Computed values

formula  symmetry  case  experiment  theory  result
perovskite YScO<sub>3</sub>  -  -  -  a photodiode's simulation (drift-diffusion, with HSE06's gap and AMSET on r2SCAN's bands)  photodiode bandwidth 2.23 GHz; bandwidth-efficiency product 1.58 GHz; saturation current density 2004.7 A/cm²; quantum efficiency at 193 nm 71 %
lanthanum vanadium nitride (La<sub>3</sub>V<sub>2</sub>N<sub>6</sub>)  I4/mmm  -  volume = 14.01 Å³/atom (diffraction)  r2SCAN, at 300 K with vibrations  volume at 300 K with vibrations by r2SCAN 13.98 Å³ per atom
cubic spinel CdIn<sub>2</sub>O<sub>4</sub>  -  -  -  Boltzmann equation in r2SCAN  share of the lattice thermal conductivity that is tunnelling between modes at 300 K by the Boltzmann equation in r2SCAN 3.23 %; ratio of the best direction's lattice thermal conductivity to the worst's at 300 K by the Boltzmann equation in r2SCAN 1.00; lattice thermal conductivity in its worst direction at 300 K by the Boltzmann equation in r2SCAN 16.54 W/(m K); mean width of the phonons, as a share of their frequency, at 300 K by the Boltzmann equation in r2SCAN 1.43 %; mean lattice thermal conductivity at 300 K by the Boltzmann equation in r2SCAN 16.54 W/(m K); mean lattice thermal conductivity in r2SCAN at 300 K in grains of 20 nm 3.76 W/(m K)
MgNiP  Pnma  (210) surface, no spin  -  r2SCAN  surface energy 1.0 J/m2